{"compound": "trigonal GaAl3As3Sb", "space_group": "#156", "system": "(11-20) surface, 4.1 Å film", "method": "HISS", "calculated smallest direct gap [eV]": 2.817}
{"compound": "monoclinic Ca2PtGe2", "space_group": "#12", "system": "neutral point defect V(Ca) (8-fold site), 30-atom cell, from the pure elements", "method": "HSE06", "remark": "doubtful: it includes the strain energy of another functional's geometry", "defect formation energy [eV]": 3.11}
{"compound": "trigonal Nb2MoAl3N6", "space_group": "#156", "system": "neutral point defect Nb(Al) (site 1 of 3), 48-atom cell, from the pure elements", "method": "HSE06", "remark": "doubtful: it includes the strain energy of another functional's geometry", "defect formation energy [eV]": 0.28}
{"compound": "tetragonal In6AsSb5", "space_group": "#99", "method": "HSE06", "density of states within about 0.4 eV of the Fermi level [states/eV per atom]": 0.350}
{"compound": "Mn2CoSb", "space_group": "F-43m", "system": "(110) surface, 4.2 Å film", "method": "PBEsol", "density of states within about 0.2 eV of the Fermi level [states/eV per atom]": 0.890, "spin polarisation near the Fermi level [%]": -15.78, "largest spin moment on one atom [μB]": 3.681}
{"compound": "Ru2NiCu", "space_group": "P2/m", "system": "neutral Ni-on-Cu antisite, 32-atom cell", "method": "WC", "density of states within about 0.4 eV of the Fermi level [states/eV per atom]": 1.299}
{"compound": "triclinic MgScRuIrZn2", "space_group": "#1", "method": "PBEsol", "density of states within about 0.4 eV of the Fermi level [states/eV per atom]": 0.492, "energy of mixing from Mg2RuIrZn2 and Sc2RuIrZn2 in the Amm2 structure [meV/atom]": -19.98}
{"compound": "hexagonal MnGe (manganese monogermanide)", "space_group": "#191", "system": "(10-10) surface, 7.2 Å film", "method": "PBEsol", "net moment [μB/atom]": 0.97}
{"compound": "tetragonal Mg5GaSn", "space_group": "#123", "system": "neutral point defect V(Mg) (14-fold site), 28-atom cell", "method": "PBEsol", "density of states within about 0.4 eV of the Fermi level [states/eV per atom]": 0.296}
{"compound": "tetragonal BaNiAuP", "space_group": "#129", "system": "(101) surface, 3.7 Å film", "method": "HSE06", "remark": "doubtful: this k-mesh is coarse for a metal", "ionization energy [eV]": 4.66}
{"compound": "Ta5AlSi2", "space_group": "I4/mcm", "system": "neutral Ta-on-Al antisite, 32-atom cell, from the pure elements", "method": "MS-PBEl", "remark": "doubtful: it includes the strain energy of another functional's geometry", "defect formation energy [eV]": 2.52}
{"compound": "rhombohedral Sc2Hf2Co3", "space_group": "#166", "system": "point defect Nb(Sc), 1 in 8", "method": "PBEsol", "density of states within about 0.4 eV of the Fermi level [states/eV per atom]": 0.763}
{"compound": "tetragonal MnCo3", "space_group": "#139", "method": "HSE06", "density of states within about 0.2 eV of the Fermi level [states/eV per atom]": 0.245, "spin polarisation near the Fermi level [%]": -16.53, "largest spin moment on one atom [μB]": 3.737, "lab value": "Co0.75Mn0.25 (alloy, Fm-3m): ordered moment = 0.6 μB (for Co, average moment)"}
{"compound": "cubic Zr4Co7Ge6", "space_group": "#229", "system": "neutral point defect V(Ge), 34-atom cell", "method": "r2SCAN", "density of states within about 0.4 eV of the Fermi level [states/eV per atom]": 0.584}
{"compound": "monoclinic ReOF2", "space_group": "#12", "method": "v2-sregTM", "density of states within about 0.2 eV of the Fermi level [states/eV per atom]": 0.203}
{"compound": "monoclinic InGaPAs", "space_group": "#6", "system": "neutral point defect V(Ga) (site 2 of 3), 24-atom cell, from the pure elements", "method": "MACE-MPA-0 (machine-learned potential)", "defect formation energy [eV]": 2.34}
{"compound": "tetragonal LaIr2GeSi", "space_group": "#107", "system": "(100) surface, 8.3 Å film", "method": "r2SCAN", "work function [eV]": 4.05}
{"compound": "IrAgGe2", "space_group": "Pmn21", "system": "(100) surface, 5.5 Å film", "method": "optB88-vdW", "work function [eV]": 4.41}
{"compound": "tetragonal CoNi5In2", "space_group": "#139", "method": "SevenNet-0 (machine-learned potential)", "transverse speed of sound in a polycrystal [km/s]": 2.339, "elastic Debye temperature [K]": 332.6}
{"compound": "trigonal Hf3ZrSe7Te", "space_group": "#156", "system": "point defect Cl(Se) (site 5 of 7), 1 in 21", "method": "r²SCAN+D3(BJ)", "substitution energy [eV]": -0.31}
{"compound": "monoclinic Mg3SnSTe2Se", "space_group": "#8", "method": "MN15", "remark": "doubtful: it includes the strain energy of another functional's geometry", "energy of mixing from Mg3SnSSe3 and Mg3SnSTe3 in the Cm structure [meV/atom]": 17.35}
{"compound": "monoclinic ZrSnO4", "space_group": "#15", "system": "(001) surface, 3.8 Å film", "method": "HISS", "calculated smallest direct gap [eV]": 5.104}
{"compound": "ZnHg7Se2Te4S2", "space_group": "P1", "method": "Stillinger-Weber (force field)", "volume [Å³/atom]": 29.1}
{"compound": "tetragonal Ag3Cu2", "space_group": "#99", "system": "(110) surface, 8.1 Å film", "method": "r2SCAN", "work function [eV]": 4.36}